## tantalum dioxide fluoride (TaO2F) in P4/mmm, no. 123
r2SCAN+rVV10 results
theoretical smallest direct gap: 3.01 eV
measured: TaO2F (perovskite-type with empty A site, Pm-3m): band gap 4.1 eV (powder, diffuse reflectance)

## Ca2MgN2 in Pbcn, no. 60
r2SCAN meta-GGA results
formation energy from the elements: -0.9 eV per atom